DFT results

Task: estimate the vdW-DF3-opt2 result for RaPtO3 (No. 186).
Answer: calculated density 9.59 g/cm³ and energy relative to competing phases -89 meV atom⁻¹

Q: What does r²SCAN give for Sr2CoFeO6 (No. 166)?
A: The net magnetic moment μ is 0.5 Bohr magnetons per atom.
Measurements on SrFe0.5Co0.5O3 (alloy, Pm-3m) find a saturation moment per atom of 0.604 μB.

Q: What does r²SCAN+rVV10 give for K2Zr(PO4)2 (No. 147)?
A: The calculated density is 2.91 g/cm³, the energy relative to competing phases is -19 meV atom⁻¹ and the E_coh is 5.75 eV/atom.

Task: estimate the a test of r²SCAN+U's magnetic order (no splitting calculated) result for CaTiF5 (No. 15).
Answer: HSE06-calculated average altermagnetic (AM) splitting of opposite-spin bands 0.000 eV

Task: estimate the r²SCAN result for PbBiO2I (P21/m).
Answer: net magnetic moment μ 0.0 Bohr magnetons per atom

Q: What does r²SCAN give for CrVBO4 (No. 62)?
A: The atomic volume is 9 Å^3/atom.

Q: What does r²SCAN+D4 give for C2N4S2 (No. 12)?
A: The atomic volume is 16 Å^3/atom.

Q: What does r²SCAN give for AgCd2GaO4 (No. 164)?
A: The heat of formation is -1.1 eV/atom.

Q: What does r²SCANh give for CdS2O7 (No. 14)?
A: The net magnetic moment μ is 0.0 Bohr magnetons per atom.

Q: What does HSE06 give for K3Na3Au2S4 (No. 155)?
A: The atomic volume is 28 Å^3/atom.

Task: estimate the GGA-PBE result for LiIrB (Fddd).
Answer: net magnetic moment μ 0.0 Bohr magnetons per atom

Q: What does r²SCAN give for LiCuMnS2 (I212121)?
A: The maximum magnetic moment on an individual atom is 4.06 μ_B, the saturation magnetisation μ_0M_s is 0.00 T and the lowest energy among non-FM spin configurations, referenced to FM is -140 meV per magnetic atom.

Task: estimate the r²SCAN result for LiCuF6 (R-3).
Answer: heat of formation -1.5 eV/atom

Task: estimate the r²SCAN+U result for FeB2O3F2 (C2).
Answer: maximum magnetic moment on an individual atom 3.54 μ_B, saturation magnetisation μ_0M_s 0.00 T and lowest energy among non-FM spin configurations, referenced to FM -2 meV per magnetic atom

Task: estimate the r²SCAN result for LiEu2CuSb2 (Pmma).
Answer: shear modulus of elasticity 35.1 GPa and elastic modulus (E) 83 GPa

Q: What does HSE06 give for NaZrSe2 (No. 166)?
A: The calculated bandgap is 0.0 eV.

Task: estimate the r²SCAN result for Ba3SrNb2O9 (No. 176).
Answer: atomic volume 17 Å^3/atom
In the lab, it shows a volume of 16.36 Å³/atom (diffraction).

Task: estimate the HSE06 result for KCuHgS2 (No. 119).
Answer: calculated minimum direct band gap 1.52 eV

Task: estimate the r²SCAN result for PaO3 (R-3m).
Answer: atomic volume 10 Å^3/atom

Task: estimate the HSE06 result for BaLuCuSeS2 (Cmcm).
Answer: atomic volume 24 Å^3/atom

Q: What does r²SCAN give for Os3Al5 (No. 123)?
A: The net magnetic moment μ is 0.0 Bohr magnetons per atom.

Task: estimate the G0W0@r²SCAN result for Sc2(SO4)3 (R-3c).
Answer: calculated minimum direct gap minus fundamental gap from G0W0, excluding exciton binding 0.07 eV

Task: estimate the r²SCAN result for KAgBi (P63/mmc).
Answer: net magnetic moment μ 0.2 Bohr magnetons per atom

Q: What does r²SCAN+rVV10 give for K2NiSe2 (No. 71)?
A: The heat of formation is -1.0 eV/atom.

Q: What does r²SCAN give for Pa2Au2In (No. 127)?
A: The heat of formation is -0.3 eV/atom.

Q: What does PBE linear response give for Fe3Si (No. 225) (transition: Curie)?
A: The θ_CW (linear response) is 948 K and the magnon bandwidth from linear-response theory is 704 meV.

Q: What does r²SCAN give for Rb3Cu8S6 (No. 12)?
A: The calculated density is 4.87 g/cm³, the energy relative to competing phases is 27 meV atom⁻¹, the E_coh is 3.62 eV/atom and the density of states at the Fermi level is 0.34 per eV per atom.

Q: What does r²SCAN give for CaRu2Si (R-3m)?
A: The atomic volume is 17 Å^3/atom.

Q: What does G0W0@r²SCAN give for CdMn4O5 (No. 166) (start: r²SCAN)?
A: The r2SCAN+G0W0 band gap is 1.49 eV, the G0W0/r2SCAN lowest spin-allowed direct bandgap is 1.49 eV, the exchange splitting of the conduction band minimum from G0W0 on top of r2SCAN is 0.00 eV and the quasiparticle spin splitting of the VB edge in r²SCAN-based G_0W_0 is 0.00 eV.

Task: estimate the optB86b-vdW result for LaSiI (No. 164).
Answer: calculated density 5.39 g/cm³, energy relative to competing phases -45 meV atom⁻¹ and density of states at the Fermi level 0.33 per eV per atom

Task: estimate the r²SCAN result for BaPbCu2F8 (I422).
Answer: heat of formation -2.6 eV/atom

Task: estimate the r²SCAN+rVV10 result for LiMnP (No. 129).
Answer: shear modulus of elasticity 43.1 GPa and elastic modulus (E) 103 GPa